Computed values

HSE06@PBE predicts that Cd10SSe8Te (Cm) has a theoretical direct gap E_g,dir of 1.135 eV. GGA-PBE gives monoclinic HgMn2O4 (C2/c) a theoretical direct gap E_g,dir of 0.550 eV. PBE+D3(BJ) gives orthorhombic antimony sulphoiodide (Pnma) (started as Pna21) a theoretical direct gap E_g,dir of 1.661 eV. In experiments on SbSI (Pnma), the smallest direct gap is 1.88 eV (paraelectric, along c, 298 K, E parallel to c, absorption edge). HSE06@PBE gives Mg2GeHfO6 (Cc) a theoretical direct gap E_g,dir of 5.025 eV. GGA-PBEsol gives hexagonal cadmium(II) selenide (+2% uniaxial strain along [0001]) a theoretical direct gap E_g,dir of 0.472 eV. Experimentally, unstrained CdSe (P63mc) has a band gap of 1.8 eV (295 K). rSCAN gives orthorhombic Ge2N2O (Cmc21) (-3% biaxial strain in the (010) plane, other dimensions held) a theoretical direct gap E_g,dir of 3.527 eV. GGA-PBEsol gives Pb2SeS (P-4m2) a theoretical direct gap E_g,dir of 0.824 eV. Measurements on PbS0.5Se0.5 (alloy, Fm-3m) find a band gap of 0.33 eV (300 K). GGA-PBE gives monoclinic CdHgMg3SSe4 (Pm) (+2.4% biaxial strain in the (001) plane, other dimensions held) a theoretical direct gap E_g,dir of 0.638 eV. GGA-PBE predicts that monoclinic ordered Hf0.5Ti0.5O2 (P21) has a theoretical direct gap E_g,dir of 2.591 eV. GGA-PBE predicts that orthorhombic HfMgO5Ti (Amm2) (-3% biaxial strain in the (100) plane, other dimensions held) has a theoretical direct gap E_g,dir of 3.436 eV. r2SCAN meta-GGA gives rhombohedral Hf8O13 (R-3) a theoretical direct gap E_g,dir of 0.945 eV. B3LYP gives rhombohedral scandium orthoaluminate (R3c) (at 2 GPa) a theoretical direct gap E_g,dir of 7.047 eV.